First-principles data

[DFT-r2SCAN] rhombohedral La3Pd4(02-21) surface in R-3: surface energy = 1.04 J/m2
[DFT-r2SCAN] tetragonal Cu8Si in I4/mmm, Ni_i defect: volume that one added Ni atom takes up = 19.2 Å³, change of the cell's net moment with one Ni atom added = 0.00 μB
[r²SCAN+U] monoclinic ZnVO3 in C2/c: volume = 10.8 Å³/atom
[B3LYP] Cu15AuAl16Se24S8 in P1: calculated band gap = 2.56 eV
[DFT-r2SCAN] triclinic AgIn12V3O28 in P1: calculated band gap = 1.15 eV
[DFT-r2SCAN] tetragonal Al2SnTe(211) surface in I-42d: surface energy = 0.59 J/m2
[BEEF-vdW] tetragonal Sc2Ni2Sn in P4/mbm: volume = 17.3 Å³/atom; vs experimental value: volume 17.00 Å³/atom (diffraction)
[DFT-r2SCAN] cubic lanthanum gallate: density = 7.31 g/cm³, energy above competing phases = 40 meV/atom, cohesive energy = 5.98 eV/atom; vs experimental value: LaGaO3 (perovskite, Pnma): density 7.208 g/cm³ (from unit-cell volume)
[DFT-r2SCAN] cubic Gd3InO in Pm-3m: formation energy = -1.53 eV/atom
[r²SCAN+rVV10] Ag8Hg16In7ZrSe32 in P1: formation energy = -0.36 eV/atom
[DFT-r2SCAN] tetragonal CdZn3O4(102) surface in I-42m: ionization energy = 5.90 eV
[HSE06 with spin-orbit coupling where it matters, at 300 K] monoclinic Mg2Sn2As3P in C2: density-of-states mass of the holes in HSE06 = 0.49 mₑ
[DFT-r2SCAN] tetragonal Sr2CuGaO3S in P4/nmm: formation energy = -2.21 eV/atom
[G0W0 with spin-orbit coupling] trigonal zinc pertechnetate in P-3m1: calculated band gap = 5.79 eV
[DFT-r2SCAN] monoclinic MnNbSe5 in P21/m: bulk modulus = 23 GPa
[DFT-r2SCAN] L12 CoNi3 in Pm-3m, (221) surface: surface energy = 2.38 J/m2